Calculated properties

Crystal; Symmetry; Case; measured; Method; Remark; Result
Mg6AuAg; P4/mmm, no. 123; P4/mmm-ordered, unlike-pair fraction 67%; -; GGA-PBEsol; -; "D(E) averaged from about 0.4 eV below to about 0.4 eV above EF 0.335 states/eV per atom; relative energy taking the P4/mmm atomic ordering with 33% unlike-species pairs as zero 1.514 meV per atom"
CuAl2-type CrSb2; -; antiferromagnetic order between adjacent (001) planes; CrSb2 (orthorhombic marcasite, Pnnm): ordered moment 1.9 μB (for Cr, neutron diffraction); GGA-PBE; -; "D(E) averaged from about 0.4 eV below to about 0.4 eV above EF 0.876 states/eV per atom; maximum atom-resolved spin moment 2.908 μB; ΔE vs. ferromagnetic start 159.7 meV per Cr atom"
Al3B3N4Sb2; P3m1, no. 156; -; -; revTPSS; doubtful; D(E) averaged from about 0.4 eV below to about 0.4 eV above EF 0.165 states/eV per atom
IrRu; R-3m, no. 166; -; -; GGA-PBEsol; -; D(E) averaged from about 0.4 eV below to about 0.4 eV above EF 0.908 states/eV per atom
Ga3B3N4P2; P3m1, no. 156; under 4.5 GPa; -; rev-vdW-DF2; -; D(E) averaged from about 0.4 eV below to about 0.4 eV above EF 0.268 states/eV per atom
RhIn3; P4_2/mnm, no. 136; -; -; DFT-LDA; -; D(E) averaged from about 0.4 eV below to about 0.4 eV above EF 0.303 states/eV per atom
ordered W0.25Mo0.75O2; R-3, no. 148; -; -; GGA-PBEsol; -; "D(E) averaged from about 0.4 eV below to about 0.4 eV above EF 0.492 states/eV per atom; spin polarization near EF 21.84 %; maximum atom-resolved spin moment 1.821 μB"
TaW; R-3m; -; -; GGA-PBE; -; "D(E) averaged from about 0.4 eV below to about 0.4 eV above EF 0.733 states/eV per atom; total-energy difference E − E(ordered Cmmm) -7.841 meV per atom"
Sn2Si4C3Ge3; P3m1; -; -; r²SCAN; -; D(E) averaged from about 0.4 eV below to about 0.4 eV above EF 0.079 states/eV per atom
Mg14SiSb; Amm2, no. 38; -; -; r²SCAN; -; D(E) averaged from about 0.4 eV below to about 0.4 eV above EF 0.387 states/eV per atom
Ru4RhCoAl6; P4mm, no. 99; ε_biax = +1.5% in the (001) plane; -; WC; -; D(E) averaged from about 0.4 eV below to about 0.4 eV above EF 0.560 states/eV per atom
MgPdTe4; P2_1/c, no. 14; -; -; r²SCAN; -; D(E) averaged from about 0.4 eV below to about 0.4 eV above EF 0.430 states/eV per atom
NaFeMnO4; Imma, no. 74; -; -; GGA-PBEsol; -; "D(E) averaged from about 0.4 eV below to about 0.4 eV above EF 0.345 states/eV per atom; spin polarization near EF -9.62 %; maximum atom-resolved spin moment 3.831 μB"
YSc2N3; C2/m, no. 12; -; -; DFT-LDA; -; D(E) averaged from about 0.4 eV below to about 0.4 eV above EF 0.045 states/eV per atom
Pd7Se2; P2_1/c, no. 14; ε_biax = -2.4% in the (010) plane; -; GGA-PBEsol; -; "D(E) averaged from about 0.4 eV below to about 0.4 eV above EF 0.565 states/eV per atom; strain energy Es 8.880 meV per atom; ⟨σ∥⟩ (tension positive) -3.924 GPa"
RbCr2O6; Fd-3m; -; -; DFT-LDA; -; "D(E) averaged from about 0.4 eV below to about 0.4 eV above EF 0.465 states/eV per atom; spin polarization near EF 49.30 %; maximum atom-resolved spin moment 0.365 μB"
TaWSSe3; Pm; -1.5% uniaxial strain along [100]; -; r2SCAN+D3(BJ); -; "D(E) averaged from about 0.4 eV below to about 0.4 eV above EF 0.307 states/eV per atom; strain energy Es 2.837 meV per atom; uniaxial stress σ (positive in tension) -2.796 GPa"
ordered Ta0.5Nb0.5N; P2/m, no. 10; -; -; DFT-LDA; -; D(E) averaged from about 0.4 eV below to about 0.4 eV above EF 0.420 states/eV per atom
HfTiOs2As2; Amm2, no. 38; -; -; DFT-LDA; doubtful: the average over energy may be far from the value at the Fermi level itself, and can even change the other way; D(E) averaged from about 0.4 eV below to about 0.4 eV above EF 0.571 states/eV per atom
SnPd4Te5Se5; P3m1, no. 156; -2.25% strain along the [1-100] axis, no transverse cell relaxation; -; rev-vdW-DF2; -; "D(E) averaged from about 0.4 eV below to about 0.4 eV above EF 0.489 states/eV per atom; strain energy Es 4.387 meV per atom; uniaxial stress σ (positive in tension) -2.608 GPa"
ordered Mg0.5Cd0.5C6; P6/mmm, no. 191; under 5 GPa; -; GGA-PBE; doubtful; D(E) averaged from about 0.4 eV below to about 0.4 eV above EF 0.144 states/eV per atom
PbSi2C2Sn; P3m1, no. 156; -3.6% strain along the [0001] axis, no transverse cell relaxation; -; rSCAN; -; D(E) averaged from about 0.4 eV below to about 0.4 eV above EF 0.235 states/eV per atom
MgZn; P63/mmc; +2% biaxial strain in the (0001) plane; -; GGA-PBEsol; -; "D(E) averaged from about 0.4 eV below to about 0.4 eV above EF 0.310 states/eV per atom; ⟨σ∥⟩ (tension positive) 1.893 GPa"
Pt4Na7Sb; R3m, no. 160; at the lattice parameters of Pt4Bi7Sb; -; WC; -; D(E) averaged from about 0.4 eV below to about 0.4 eV above EF 0.312 states/eV per atom
NbSiC2; P3m1, no. 156; P3m1-ordered, unlike-pair fraction 38%; -; GGA-PBE; -; D(E) averaged from about 0.4 eV below to about 0.4 eV above EF 0.399 states/eV per atom
RuCo2PdSi8; P4/mmm; -; -; GGA-PBE; -; D(E) averaged from about 0.4 eV below to about 0.4 eV above EF 0.330 states/eV per atom
MgCo6Ge3Si3; P-6m2, no. 187; under 6 GPa; -; GGA-PBEsol; -; D(E) averaged from about 0.4 eV below to about 0.4 eV above EF 0.523 states/eV per atom
Pd8In2Se; P4/mmm, no. 123; -; -; r²SCAN; -; D(E) averaged from about 0.4 eV below to about 0.4 eV above EF 0.317 states/eV per atom
W3NbS8; P-6m2, no. 187; ε_biax = -1.5% in the (0001) plane; -; LDA+SOC; doubtful; D(E) averaged from about 0.4 eV below to about 0.4 eV above EF 0.193 states/eV per atom
Mo4AlS8; F-43m, no. 216; -; -; GGA-PBE; doubtful: the average over energy may be far from the value at the Fermi level itself, and can even change the other way; D(E) averaged from about 0.4 eV below to about 0.4 eV above EF 0.372 states/eV per atom
Ta3VC4; P2_1/m, no. 11; ε_biax = -2% in the (001) plane; -; GGA-PBE; -; D(E) averaged from about 0.4 eV below to about 0.4 eV above EF 0.368 states/eV per atom
Ti6CN5; C2/m; +2.25% biaxial strain in the (100) plane; -; GGA-PBEsol; -; D(E) averaged from about 0.4 eV below to about 0.4 eV above EF 0.375 states/eV per atom